[PBEsol] MgLu2HfO6 (R3): mean atomic volume = 12 A^3/atom
[r2SCAN] Ba2Sr2P2O (I4/mmm): mean atomic volume = 29 A^3/atom
[PBEsol+D3] ordered BeSn0.5Ge0.5P2 (I-4): calculated bandgap = 0.9 eV
[PBEsol] PbSi4C5 (P3m1): bulk modulus K = 187 GPa
[HSE06] YZn3Ru2 (Cmmm): N(E) within ~0.2 eV of E_F = 0.467 states/eV per atom, VRH shear modulus G = 55.48 GPa, Young's modulus (Voigt–Reuss–Hill average) = 145.4 GPa, VRH Poisson's ratio = 0.310, isotropic aggregate V_P = 4.989 km s⁻¹, aggregate shear-wave velocity V_S = 2.617 km s⁻¹
[SCAN+rVV10] ordered Cd0.5Mg0.5S0.75Se0.25 (R3m): mean atomic volume = 25 A^3/atom
[HSE06] CsRb2Ir3S6 (Cm), +1% biaxial strain in the (001) plane: calculated minimum direct energy gap = 2.473 eV, strain energy = 2.592 meV atom⁻¹, mean in-plane stress (negative in compression) = 1.918 GPa
[HSE06] PtPdAgZn (Pmmm): N(E) within ~0.2 eV of E_F = 0.271 states/eV per atom, average electron speed at the Fermi level = 8.609 10⁵ m/s, VRH shear modulus G = 38.43 GPa, Young's modulus (Voigt–Reuss–Hill average) = 106.3 GPa, VRH Poisson's ratio = 0.384, isotropic aggregate V_P = 3.980 km s⁻¹
[r2SCAN] TiMnRhGe (F-43m): mean atomic volume = 13 A^3/atom
[WC] Pb2AlTaO6 (Fm-3m), -3% biaxial strain in the (001) plane: mean atomic volume = 12 A^3/atom
[GFN1-xTB (tight binding)] dhcp Pd (P63/mmc) (remark: without LO-TO splitting): highest optical phonon frequency at Γ = 190 cm-1
[PBEsol] wurtzite GaSb (remark: without LO-TO splitting): highest optical phonon frequency at Γ = 220 cm-1; vs observed: GaSb (F-43m): highest zone-centre phonon 226 cm⁻¹ (by Raman scattering, on a bulk sample)
[HSE06] La2CuAl3 (Cm): calculated bandgap = 0.0 eV
[r2SCAN] delta-AuSn (P63/mmc): heat of formation = -0.1 eV per atom; vs observed: formation enthalpy -30.1 kJ/mol, or -0.156 eV/atom (NiAs type, 298 K)
[PBEsol] ordered MgSn0.5Si0.5N2 (I-42m): calculated minimum direct energy gap = 1.831 eV
[rigid-ion Morse (force field)] Ba2SiO4 (Fddd): mean atomic volume = 18 A^3/atom; vs observed: Ba2SiO4 (Pnma): volume 15.84 Å³/atom (diffraction)